* Sn4Bi2Se7 [C2/m, monoclinic]: r2SCAN+rVV10 volume 28.4 Å³ per atom
* ZnPo [F-43m, cubic]: r²SCAN volume 31.6 Å³ per atom [measured: volume 31.39 Å³/atom (diffraction)]
* AlB2-type TaB2: GGA-PBEsol volume 9.0 Å³ per atom [measured: volume 8.90 Å³/atom (diffraction)]
* pyrochlore La2Ti2O7 [Fd-3m]: r²SCAN volume 12.9 Å³ per atom [measured: La2Ti2O7 (P21): volume 12.65 Å³/atom (diffraction)]
* Rh3FeSb8 [P2/m, monoclinic]: r²SCAN volume 22.2 Å³ per atom
* Nb2Ba4O9 [P321, trigonal]: r²SCAN volume 17.3 Å³ per atom
* Ra4Co3O10 [P21/c]: r²SCAN volume 14.5 Å³ per atom
* double perovskite ReBa2LiO6 [Fm-3m, cubic]: r²SCAN volume 13.4 Å³ per atom
* ZrSrSiO5 [C2/c, monoclinic]: r2SCAN+rVV10 volume 13.4 Å³ per atom
* half-Heusler ScAuSn [F-43m]: HSE volume 22.5 Å³ per atom [measured: volume 22.04 Å³/atom (diffraction)]
* RuRhS4 [P2_1/c, monoclinic]: r²SCAN volume 15.2 Å³ per atom
* In2CaGeN4 [I-42m, tetragonal]: r²SCAN volume 14.5 Å³ per atom
* AlIr2 [Pnma, orthorhombic]: r²SCAN volume 13.8 Å³ per atom
* BiAl27Cu9As17Se18 [Pmm2, orthorhombic]: r2SCANh volume 22.4 Å³ per atom
* InZn2CuS4 [Pmn2_1, orthorhombic]: r²SCAN volume 20.4 Å³ per atom
* W2TmLiO8 [P2/c, monoclinic], no spin: r²SCAN volume 11.9 Å³ per atom
* cubic SnBaO3: r2SCAN+rVV10 volume 14.0 Å³ per atom [measured: volume 13.87 Å³/atom (diffraction)]
* Rb5As2Br2 [Cmce, orthorhombic]: r2SCAN+rVV10 volume 37.3 Å³ per atom
* GaNi2Gd [Pna2_1, orthorhombic]: r²SCAN volume 16.0 Å³ per atom
* Sr3(BO3)P [P63/mmc]: r²SCAN volume 19.1 Å³ per atom [measured: volume 19.02 Å³/atom (diffraction)]
* L12 Cu3Pd [Pm-3m, cubic]: r²SCAN volume 12.4 Å³ per atom [measured: volume 12.56 Å³/atom (diffraction)]
* Bi15YO24 [P1, triclinic]: r2SCANh volume 17.6 Å³ per atom
* AlNiSc [P-62m, hexagonal]: r²SCAN volume 15.7 Å³ per atom
* AuNiZr [I4mm, tetragonal]: r²SCAN volume 16.5 Å³ per atom